Simulation summary

| Crystal | Space group | Method | Result | lab value |
|---|---|---|---|---|
| Nb₃CuO₈ | #14 | DFT-HSE06 | calculated least direct gap 1.86 eV; calculated band gap with spin-orbit coupling 1.76 eV | smallest direct gap = 1.45 eV (powder, optical absorption edge), band gap = 1.27 eV (powder, optical absorption edge) |
| weberite Pb₂Sb₂O₇ | #46 | GW (G₀W₀@r2SCAN) | calculated least direct gap 3.78 eV; quasiparticle weight at valence top 0.77; quasiparticle weight at conduction bottom 0.81; calculated band gap with spin-orbit coupling 3.62 eV; calculated least direct gap with spin-orbit coupling 3.78 eV | - |
| InMnPb₂Br₈ | #10 | DFT-HSE06 | calculated least direct gap 0.82 eV | - |
| V₃O₄F₂ | #2 | DFT-HSE06 | calculated least direct gap 1.77 eV | - |
| Cu₃Y₇Te₁₂ | #1 | DFT-HSE06 | calculated least direct gap 1.77 eV; calculated band gap with spin-orbit coupling 0.71 eV; calculated least direct gap with spin-orbit coupling 1.72 eV | - |
| Zr₃ScF₁₅ | #167 | DFT-HSE06 | calculated least direct gap 7.90 eV; calculated band gap with spin-orbit coupling 7.89 eV | - |
| Re₂CuAgO₈ | #12 | DFT-HSE06 | calculated least direct gap 2.25 eV; calculated band gap with spin-orbit coupling 2.11 eV; calculated least direct gap with spin-orbit coupling 2.21 eV | - |
| Ti₂Cs₂O₅ | #12 | DFT-HSE06 | calculated least direct gap 5.17 eV; calculated band gap with spin-orbit coupling 5.17 eV | - |
| SrRaSi | #62 | DFT-r2SCAN | calculated least direct gap 0.21 eV; calculated band gap with spin-orbit coupling 0.22 eV | - |
| TiTlLiF₆ | #149 | DFT-HSE06 | calculated least direct gap 4.95 eV; calculated band gap with spin-orbit coupling 4.89 eV; calculated least direct gap with spin-orbit coupling 4.94 eV | - |
| EuBr₃·6H₂O | #13 | DFT-HSE06 | calculated least direct gap 2.19 eV | - |
| YClF₂ | #63 | DFT-HSE06 | calculated least direct gap 6.68 eV; calculated band gap with spin-orbit coupling 6.54 eV | - |